DFT results

1. Zr4HfTaMo2C8 (C2/m, no. 12): SevenNet-0 (machine-learned potential) shear modulus (Hill average) 117.2 GPa, Young's modulus (Hill average) 305.5 GPa, highest zone-centre vibration of the computed cell 659.9 cm⁻¹, energy of mixing from Zr2TaMoC4 and Zr2HfMoC4 in the P2/m structure -1.255 meV/atom, Poisson's ratio (Hill average) 0.304, longitudinal speed of sound in a polycrystal 6.920 km/s
2. VTe4(100) surface (P4/mcc, no. 124), 19.1 Å thick: HISS+SOC (remark: doubtful) work function 5.04 eV
3. HfTi2N3 (P4/nmm, no. 129), V_N^{0} center (next to 1 Hf and 5 Ti), 48 atoms per supercell, pure elements as reference: r2SCAN formation energy 3.21 eV
4. Zr2TiNi(110) surface (P4mm, no. 99), 4.4 Å thick: r2SCAN work function 3.86 eV
5. HfNiGa (P-62m, no. 189): PBEsol volume 15.0 Å³ per atom
6. PdNiCu2(11-20) surface (R-3m, no. 166), 3.9 Å thick: r2SCAN (remark: doubtful: it includes the strain energy of another functional's geometry) surface energy 1.85 J/m²
7. ZnVO3(001) surface (Pnma, no. 62), 10.1 Å thick: HSE06 largest spin moment on one atom 0.923 μB
8. SrCaTi2N4 (P4mm): HSE06 calculated widest gap near the Fermi level 1.940 eV, calculated gap between filled and empty levels 1.940 eV
9. RuAsSe (P21), Bi substituting for As (site 1 of 2), 1 in 12: HSE06 calculated widest gap near the Fermi level 1.578 eV, calculated gap between filled and empty levels 1.578 eV
10. HfZr3CN3 (Pm-3m, no. 221), V_N^{0} center, 32 atoms per supercell, pure elements as reference: PET-OMAD-S (machine-learned potential) formation energy 3.68 eV
11. Zr4CuAs (P4/mcc, no. 124): PBEsol density of states within about 0.4 eV of the Fermi level 0.898 states/eV per atom, shear modulus (Hill average) 54.15 GPa, Young's modulus (Hill average) 142.2 GPa, elastic constant C11 198.0 GPa, elastic constant C12 91.55 GPa, elastic constant C13 93.47 GPa
12. Cu2SiSSe2(100) surface (Cmc21, no. 36), 5.7 Å thick: HSE06 calculated smallest direct gap 2.757 eV
13. MgCu2O3 (Pmmn, no. 59), Ag_Cu center, 1 out of 16: r2SCAN+rVV10 density of states within about 0.4 eV of the Fermi level 0.333 states/eV per atom
14. Ba2BiNbO6 (R-3, no. 148), V_Ba^{0} center, supercell of 30 atoms: DD-RSH-CAM calculated widest gap near the Fermi level 2.345 eV, calculated gap between filled and empty levels 2.345 eV [experimental value: Ba2BiNbO6 (double perovskite, R-3): band gap 2.8 eV (film, 300 K, UV-vis-NIR absorption)]
15. Y2InSn2 (P4/mbm, no. 127): optB86b-vdW density of states within about 0.4 eV of the Fermi level 0.499 states/eV per atom
16. Hf6FeSe2 (P31m, no. 157): r2SCAN density of states within about 0.4 eV of the Fermi level 0.610 states/eV per atom
17. Fe3GaAl(10-11) surface (R-3m, no. 166), 16.7 Å thick: PBEsol density of states within about 0.2 eV of the Fermi level 0.755 states/eV per atom, spin polarisation near the Fermi level -30.35 %, largest spin moment on one atom 2.192 μB
18. HfSnO4, (001) slab, around 10 Å in thickness, indices relative to the ordered structure's axes, outermost O exchanged for Se: HSEsol ionization potential 6.93 eV
19. Rh2O3 (Pbcn), (010) surface, 7.7 Å film: vdW-DF2 calculated band gap 0.00 eV [experimental value: bulk Rh2O3 (I, R-3c): band gap 1.4 eV]
20. RuNi3Si8 (Fmmm, no. 69), In_Si center, 1 out of 16: PBEsol density of states within about 0.4 eV of the Fermi level 0.266 states/eV per atom
21. ordered In0.5Ga0.5Se (P-6m2, no. 187), S_Se center (site 2 of 4), 1 out of 24: HSE06+D3(BJ) substitution energy -0.20 eV
22. Mg2ZnO3 (I4/mmm): r2SCAN lattice constant a 2.990 Å, lattice constant c 12.66 Å
23. AgBi2F8(110) surface (C2/m, no. 12), 3.5 Å thick: PBEsol mean distance to the nearest neighbour 2.139 Å, distance between the film's outermost nuclei 2.667 Å, shortest distance between two atoms 2.068 Å
24. HfPtSe2Te2, sheet: HSE06 (remark: doubtful) electron affinity 4.55 eV
25. aragonite CaCO3 (Pnma), (001) surface, 4.0 Å film: MS-PBEl calculated band gap 4.38 eV
26. GaAl2BP4 (P3m1, no. 156), V_B^{0} center, 32 atoms per supercell, pure elements as reference: PBEsol (remark: doubtful: the cell, or its vacuum, may be too small for this result) formation energy 0.92 eV
27. ScTi5N6 (C2/m, no. 12), V_N^{0} center (site 2 of 2), 36 atoms per supercell, pure elements as reference: HSE06 (remark: doubtful: it includes the strain energy of another functional's geometry) formation energy 2.82 eV
28. TaTe2 (R3m, no. 160), free-standing 2D crystal, 2L: r2SCAN+D3(BJ) mean distance to the nearest neighbour 2.793 Å, height between the outermost atoms 10.59 Å, mean spacing of the layers 6.963 Å
29. RhGaSe3, neutral Se vacancy (next to 1 Ga and 3 Rh) in a sheet, 20-atom cell: r2SCAN (remark: doubtful) ionization potential 5.35 eV
30. YZrCu2Ga2 (P-6m2), (11-20) surface, 8.5 Å film: r2SCAN mean distance to the nearest neighbour 2.582 Å, distance between the film's outermost nuclei 6.601 Å, shortest distance between two atoms 2.438 Å
31. CsAgCdTe2 (I-4m2, no. 119): HSE06 volume 34.7 Å³ per atom
32. K2Li2ZrTe4 (C2, no. 5), Y_Zr center, 1 out of 4: r2SCAN substitution energy 0.29 eV